CeO (Fm-3m), (001) surface, 14.8 Å film by HSE06 hybrid DFT → work function 2.09 eV
(110)-oriented orthorhombic Hf2ScCaN4 surface (Imma, No. 74), 4.6 Å film by r2SCAN+D3(BJ)-ATM → work function 2.55 eV
BiAuTe, slab cut parallel to the (001) plane, about 10 Å thick (on the ordered crystal's own axes), with As for the outermost Bi by HISS (remark: doubtful: this k-mesh is coarse for a metal) → work function 4.88 eV
(0001)-oriented trigonal TaCs2Br6 surface (P-3m1, No. 164), 6.3 Å film by r2SCAN+SOC → work function 3.49 eV
CaMnSb2 (P4/nmm), (100) surface, 6.4 Å film by PBEsol+SOC (remark: not the ground state) → work function 3.80 eV
(10-10)-oriented rhombohedral HfScP2 surface (R-3m, No. 166), 10.6 Å film by vdW-DF2 → work function 3.97 eV
(11-20)-oriented trigonal CuNiCo4 surface (P3m1, No. 156), 7.4 Å film by r2SCAN meta-GGA → work function 4.38 eV
tetragonal antiperovskite Li2HOCl, two-dimensional crystal, 3 layers by r2SCAN+D3(BJ) (remark: doubtful) → work function 8.91 eV
(100)-oriented tetragonal AgScAs2 surface (P4/nmm, No. 129), 9.6 Å film by DFT-LDA → work function 4.79 eV
(10-10)-oriented hexagonal Ga6Au3Sr2 surface (P-62m, No. 189), 6.8 Å film by HSE06 hybrid DFT → work function 3.33 eV
(001)-oriented tetragonal Ni4Mg2C surface (I41/amd, No. 141), 11.2 Å film by r2SCAN meta-GGA → work function 4.02 eV
TaNbSi, (110) film, about 9 Å thick ({112} on the underlying tetragonal axes), with W for the outermost Ta by mBEEF → work function 4.11 eV
(001)-oriented orthorhombic InLa2 surface (Pnma, No. 62), 9.8 Å film by GGA-PBEsol → work function 3.26 eV
CaPd2Sb (Pnma), (110) surface, 7.8 Å film by r2SCAN meta-GGA → work function 4.16 eV
(10-10)-oriented hexagonal ZnAgHf surface (P-62m, No. 189), 20.1 Å film by BEEF-vdW → work function 4.28 eV
CaLaInGa (F-43m), (110) surface, 5.3 Å film by GGA-PBEsol → work function 3.13 eV
HfPd2In, (110) film, about 10 Å thick, with Mg for the outermost In by GGA-PBEsol → work function 4.15 eV
MnPSe4 (C2/m), sheet, 1 layer by DFT-LDA → work function 5.39 eV
Ti3MoCo2 (P4/mmm), (101) surface, 5.7 Å film by GGA-PBEsol → work function 4.12 eV
(100)-oriented tetragonal BiZnSrSb surface (I4/mmm, No. 139), 11.2 Å film by SG4 → work function 3.86 eV
(11-20)-oriented rhombohedral In2Ti2N surface (R-3m, No. 166), 6.2 Å film by HSE06 hybrid DFT → work function 3.59 eV
(010)-oriented orthorhombic InRuZr surface (Cmcm, No. 63), 11.8 Å film by GGA-PBEsol → work function 3.96 eV
(10-10)-oriented trigonal Co3Zr2Hf surface (P-3m1, No. 164), 3.8 Å film by r2SCAN meta-GGA (remark: doubtful) → work function 3.36 eV
Y2C electride (R-3m), (10-11) surface, 15.2 Å film by MS-B86bl → work function 2.69 eV [measured: Y2C (R-3m): work function = 2.9 eV (polycrystal, photoelectron spectroscopy)]